Computed values

According to r2SCAN, cubic Ca3GeO5 (space group P-43m) (under biaxial strain of -1% in the (001) plane) has a volume per atom of 14 Å³ per atom.
According to PBEsol, rock-salt InAs (space group Fm-3m) (at 1 GPa) has a volume per atom of 22 Å³ per atom. As measured, InAs (F-43m) at ambient pressure has a volume of 27.79 Å³/atom (diffraction).
According to r2SCAN, Fe5MnPt6 (space group Immm) (remark: not the ground state) has a volume per atom of 14 Å³ per atom.
At the r2SCAN level, orthorhombic LaZrAgN (space group Cmcm) shows a volume per atom of 20 Å³ per atom.
According to MACE-MPA-0 (machine-learned potential), orthorhombic La2Mn2O5 (space group Pbam) (remark: doubtful: it relaxed to a cell whose proportions differ from the given one's by over 8%) has a volume per atom of 15 Å³ per atom.
According to SOGGA, In6AlAsP2Sb4 (space group Cm) has a volume per atom of 30 Å³ per atom.
At the r2SCAN level, monoclinic Y6ScGaN8 (space group P2/m) (under biaxial strain of -1.5% in the (001) plane) shows a volume per atom of 13 Å³ per atom.
At the r2SCAN level, trigonal Pu2O2S (space group P-3m1) (+1.6% uniaxial strain parallel to [0001]) shows a volume per atom of 18 Å³ per atom. Measurements on unstrained Pu2O2S (P-3m1) find a volume of 18.13 Å³/atom (diffraction).
At the rev-vdW-DF2 level, monoclinic Zr4SSe6Te (space group Cm) shows a volume per atom of 26 Å³ per atom.
According to HSE12, tetragonal NaCa2GaO4 (space group I-42m) has a volume per atom of 15 Å³ per atom.
At the PBEsol level, tetragonal MgScRhPt (space group P4/nmm) shows a volume per atom of 16 Å³ per atom.
According to PBEsol, NaCrF6 (space group Fm-3m) has a volume per atom of 17 Å³ per atom.